Within TPSS, Fe2CaPAs in I4mm, #107 is found to have a density of states within about 0.2 eV of the Fermi level of 0.441 states/eV per atom. Ti4WC5 in R-3m (+2% uniaxial strain along [0001]) was studied in GFN1-xTB (tight binding), where its energy relative to the unstrained cell equals 4.006 meV/atom and its uniaxial stress, positive in tension equals 6.530 GPa. Within PBEsol, Heusler Pd2LiGe is found to have a density of states within about 0.2 eV of the Fermi level of 0.444 states/eV per atom and a mean Fermi velocity of 7.198 10⁵ m/s. Within MACE-MPA-0 (machine-learned potential), Li6O2ClBr in P4/mmm, #123 (biaxial ε_∥ = +1%, (001) plane) is found to have an energy relative to the unstrained cell of 0.828 meV/atom and a mean in-plane stress, positive in tension of 1.050 GPa. rock salt ScN (biaxial ε_∥ = +1.6%, (001) plane) was studied in PBEsol (remark: without LO-TO splitting), where its highest zone-center phonon frequency equals 335 cm⁻¹. In experiments on ScN (Fm-3m), the highest zone-centre phonon is 340.7 cm⁻¹ (film, spectroscopic ellipsometry). Within PBE, HgZnS2 in P-4m2, #115 is found to have a volume of 24 Å³ per atom. monoclinic MnSb2S4 in C2/m was studied in r2SCAN, where its net magnetic moment equals 0.7 μB per atom. HgCdSeTe in P3m1, #156 (uniaxial ε_[0001] = -1.5%, ε_⊥ = 0) was studied in r2SCAN, where its energy relative to the unstrained cell equals 1.863 meV/atom and its uniaxial stress, positive in tension equals -1.119 GPa.